Calculated properties

crystal & space group & functional & atomic volume [A^3/atom] & experiment \\
\hline
Mn$_2$LaCaO$_6$ & P2$_1$/m & r²SCAN+U & 11 & - \\
BaPd5Sb3 & Cmcm & r²SCAN & 22 & - \\
PtSr$_4$Ba & C2/c & r²SCAN & 49 & - \\
C$_2$H$_{12}$FN$_6$O$_3$P & Cm & r²SCAN+rVV10 & 9 & - \\
In$_3$Rh$_4$Mg & I4/mmm & r²SCAN & 16 & - \\
Sn$_3$Th$_5$ & P6$_3$/mcm & r²SCAN & 31 & volume = 30.53 Å³/atom (diffraction) \\
SnCa$_2$O$_4$ & Pccn & r²SCAN & 14 & SnCa2O4 (Pbam): volume = 13.02 Å³/atom (diffraction) \\
Au$_3$CuBa$_2$Sb$_4$ & P-4m2 & r²SCAN+rVV10 & 26 & - \\